First-principles data

tetragonal LaNi₂Si₂ (I4/mmm, No. 139) | MACE-MPA-0 (machine-learned potential) | cell volume per atom 16.5 Å³/atom
tetragonal YSc₂InN₄ (I4̄m2, No. 119), +0.8% uniaxial strain along [110] | DFT-PBEsol | directional harmonic mean hole mass ⟨1/mh*⟩⁻¹ 0.378 m₀ | strain-induced change in total energy 0.709 meV/atom | uniaxial stress σ (positive in tension) 2.438 GPa
rhombohedral Cu₆Zn (R3̄m, No. 166), +3% biaxial strain in the (0001) plane | DFT-PBEsol | perpendicular strain ε⊥ along the (0001) normal -2.013 %
trigonal ordered W₀.₅Mo₀.₅Te₂ (P3̄m1, No. 164), +1.6% biaxial strain in the (0001) plane | rev-vdW-DF2 | cell volume per atom 26.0 Å³/atom
half-Heusler HfPtGe | PET-OMat-S+D3(BJ) (machine-learned potential) (remark: without LO-TO splitting) | top zone-centre optical mode 180 cm⁻¹
trigonal NbWSe₂Te₂ (P3m1, No. 156) | PBE+D3(BJ) | cell volume per atom 22.6 Å³/atom
cinnabar-type mercuric selenide | r²SCAN+rVV10 | cell volume per atom 26.1 Å³/atom [observed: HgSe (F-43m): volume 28.15 Å³/atom (diffraction)]
orthorhombic CuSn₄ (Ccce, No. 68), +1.5% biaxial strain in the (010) plane | DFT-PBEsol (remark: doubtful) | electronic density of states near the Fermi level (within about 0.2 eV) 0.498 states/eV per atom